DFT results

tetragonal LuPt<sub>2</sub>Al<sub>2</sub> in P4/nmm by SevenNet-0 (machine-learned potential) -> heat of formation -1.10 eV atom⁻¹
tetragonal CsO<sub>2</sub>, -1.2% biaxial strain parallel to (001) by optB88-vdW -> atomic volume 22.1 Å^3/atom [expt.: unstrained CsO2 (I4/mmm): volume 24.55 Å³/atom (diffraction)]
tetragonal Nb<sub>3</sub>Mo<sub>5</sub> in P4/mmm by PET-OMAD-S (machine-learned potential) -> bulk modulus B 218 GPa
hexagonal Sc<sub>2</sub>PSb in P6<sub>3</sub>/mmc by PET-OMat-S (machine-learned potential) -> atomic volume 21.9 Å^3/atom
monoclinic Bi<sub>2</sub>S<sub>3</sub> in P2<sub>1</sub>/m by SOGGA -> theoretical band gap 1.08 eV [expt.: Bi2S3 (orthorhombic, Pnma): band gap 1.3 eV]
hexagonal TiO<sub>2</sub> in P6<sub>3</sub>/mmc by optB88-vdW (remark: doubtful) -> orientationally averaged effective hole mass (harmonic average) 1.420 mₑ [expt.: TiO2 (anatase, I41/amd): hole mass 0.8 m_e (298 K)]
monoclinic Cr<sub>3</sub>AgS<sub>8</sub> in C2/m by TASK -> electronic DOS in a window of about ±0.4 eV centered on the Fermi energy 0.298 states/eV per atom, near-E<sub>F</sub> spin polarization 56.80 %, max. atomic spin moment m<sub>s</sub> 3.156 μ_B
MgO10 in P4/mmm by r2SCAN+D3(BJ) -> heat of formation -0.04 eV atom⁻¹